Within PBE, HfO₆Pb₂Zr [P4/mmm] is found to have a lowest Γ-point phonon frequency excluding acoustic modes (imaginary reported as negative) of -117.8 cm^-1.
A sheet of BiI₃ was studied in PBEsol, where its CBM depth below vacuum equals 3.74 eV.
Within PBE, YReFe2Si2 [Cmmm] (on the lattice of YReRu2Si2) is found to have an electronic DOS in a window of about ±0.2 eV centered on the Fermi energy of 1.025 states/eV per atom, a spin polarization ratio near the Fermi energy of -26.44 % and a maximum local spin moment of 1.720 Bohr magnetons.
Within AM05, elpasolite Rb2KScF6 [Fm-3m] is found to have an electron effective mass m* of 0.53 mₑ.
Within GLLB-SC, S₃SeZr₂ [P3m1] is found to have an electron effective mass m* of 0.62 mₑ.
Within LDA, B2 NiAl [Pm-3m] is found to have an electronic DOS in a window of about ±0.2 eV centered on the Fermi energy of 0.397 states/eV per atom, an average electron speed at the Fermi level of 7.529 10⁵ m/s, a polycrystalline shear modulus in the Voigt-Reuss-Hill approximation of 82.97 GPa, a VRH Young's modulus of 217.3 GPa, an elastic stiffness coefficient c11 of 243.5 GPa and an elastic stiffness coefficient c12 of 163.6 GPa. In experiments on it, the shear modulus is 70 GPa (single crystal, aggregate average of measured single-crystal constants), the Young's modulus is 206 GPa (B2), the C11 is 211.5 GPa (B2) and the C12 is 137 GPa.
AlGaN₂ [R3m] was studied in SevenNet-0 (machine-learned potential), where its average volume per atom equals 11.2 Å³/atom.
O₄SiTi [P2] was studied in rigid-ion Morse (force field) (remark: without LO-TO splitting), where its ω_max(Γ) equals 1027 cm^-1.
Within PET-OMat-S (machine-learned potential), SnGe3Si2N8 [Pm] is found to have a lowest Γ-point phonon frequency excluding acoustic modes (imaginary reported as negative) of 83.36 cm^-1.
Li₂NbO₆Ta [R3] (+2.25% biaxial strain in (10-10), no Poisson relaxation) was studied in RPBE (remark: doubtful), where its electron effective mass m* equals 2.73 mₑ.
A sheet of Ga₄In₂S₃Se₃ was studied in r2SCAN+D3(BJ) (remark: doubtful), where its ionization potential equals 6.29 eV.
Within optB88-vdW, As₂BGa₅N₄ [P3m1] is found to have a heat of formation of -0.28 eV/atom.